Formula, Symmetry, System, Method, Remark, Result, measured
Co3Ge2(11-20) surface, P-6m2, film thickness 7.9 Å, DFT (r2SCAN), doubtful, vacuum work function 4.74 eV, -
BaO6SnSrTi, Pmmm, -, DFT-PBEsol, -, volume per atom 13.0 A^3/atom, -
CaO4Pt3, Pm-3n, -, DFT-PBE, -, lattice parameter a 5.860 angstrom, -
GeO6Si2, C2, "neutral Si vacancy, 36-atom simulation cell", DFT-PBE, -, average nearest-neighbor outward relaxation at the defect site -0.056 angstrom; greatest distance moved by any host atom 0.525 angstrom, -
iridium oxide, -, "(100) surface slab, slab thickness of about 11 Å", DFT-PBE, -, density of states within about 0.2 eV of the Fermi energy 0.793 states/eV per atom, -
ZrGeSb, P4/nmm, "(100) surface, 9.5 Å film", DFT-PBEsol, -, vacuum work function 4.15 eV, -
CaAl2Si2, P-3m1, -, MACE-MPA-0 (machine-learned potential), -, volume per atom 21.0 A^3/atom, volume 21.11 Å³/atom (diffraction)
ZrTiV2Si8, C222, -, DFT-PBE, -, heat of formation -0.48 eV atom⁻¹, -